At the LDA level, trigonal Ca2 S3 Y1 (P-3m1) (under uniaxial strain of -1.5% in the [0001] direction) shows an average volume per atom of 21 Å3/atom.
According to SevenNet-l3i5 (machine-learned potential), orthorhombic Rh1 V1 (Cmmm) (under uniaxial strain of +1.6% in the [001] direction) has an average volume per atom of 14 Å3/atom. Experimentally, unstrained Rh1 V1 (P4/mmm) has a volume of 13.58 Å³/atom (diffraction).
According to HSE03, rhombohedral Mo1 Ta4 (R-3m) has an average volume per atom of 17 Å3/atom.
At the PET-OMAD-S (machine-learned potential) level, orthorhombic B5 P4 Sb1 (Imm2) shows an average volume per atom of 13 Å3/atom.
At the GGA-PBEsol level, rhombohedral Ge1 La3 Si2 Zn3 (R32) shows an average volume per atom of 22 Å3/atom.
According to GGA-PBEsol, rhombohedral Ba1 Hf2 O6 Sr1 (R3) (at a pressure of 5 GPa) has an average volume per atom of 15 Å3/atom.
According to PET-MAD-S 1.6 (machine-learned potential), orthorhombic Ag2 K2 S4 Ti1 (C222) has an average volume per atom of 25 Å3/atom.
At the GGA-PBEsol level, tetragonal Ba1 P2 Pd2 (I4/mmm) shows an average volume per atom of 20 Å3/atom.
At the r²SCAN level, tetragonal Ga2 S2 Te1 (I41md) shows an average volume per atom of 26 Å3/atom.
At the PET-OMat-S (machine-learned potential) level, monoclinic Cd1 Hg2 S4 Zn1 (Cm) shows an average volume per atom of 25 Å3/atom.
At the r²SCAN level, InGa5P3Sb3 (P3m1) (at 1 GPa) shows an average volume per atom of 25 Å3/atom.
According to WC, trigonal Cd3 S1 Se2 (P3m1) has an average volume per atom of 27 Å3/atom.
According to r²SCAN+rVV10, CdGeTeO6 (P312) has an average volume per atom of 12 Å3/atom.
According to SevenNet-l3i5 (machine-learned potential), rhombohedral Mg1 Se2 Te3 Zn4 (R3m) (under uniaxial strain of +1% in the [1-100] direction) has an average volume per atom of 28 Å3/atom.
According to r²SCAN-L, L12 Pt3In (Pm-3m) has an average volume per atom of 17 Å3/atom. Experiment gives it a volume of 15.86 Å³/atom (diffraction).
At the PET-OMAD-S (machine-learned potential) level, tetragonal In2 N4 Sn1 Zn1 (I-4) shows an average volume per atom of 14 Å3/atom.
According to vdW-DF-cx, tetragonal C2 Mg1 (P42/mnm) has an average volume per atom of 13 Å3/atom.
According to GGA-PBEsol, tetragonal Hf1 Nb1 Sn1 (I4/mmm) has an average volume per atom of 20 Å3/atom.
According to r²SCAN, tetragonal Al2 Ga1 P3 (I-4m2) has an average volume per atom of 20 Å3/atom.
At the r²SCAN+D3(BJ) level, monoclinic Pt1 S2 Se1 Sn1 Te1 (C2/m) (under uniaxial strain of +1.2% in the [010] direction) shows an average volume per atom of 24 Å3/atom.
At the WC level, Li4TiSnO6 (C2/m) shows an average volume per atom of 10 Å3/atom.
At the SevenNet-l3i5 (machine-learned potential) level, LiNbO3-type ZnSnO3 (R3c) (under uniaxial strain of +1.5% in the [0001] direction) shows an average volume per atom of 12 Å3/atom.
At the HSE level, cubic Co1 Pt1 Si1 (F-43m) shows an average volume per atom of 13 Å3/atom.
According to PET-OMat-S (machine-learned potential), D019 YAl3 (P63/mmc) has an average volume per atom of 20 Å3/atom.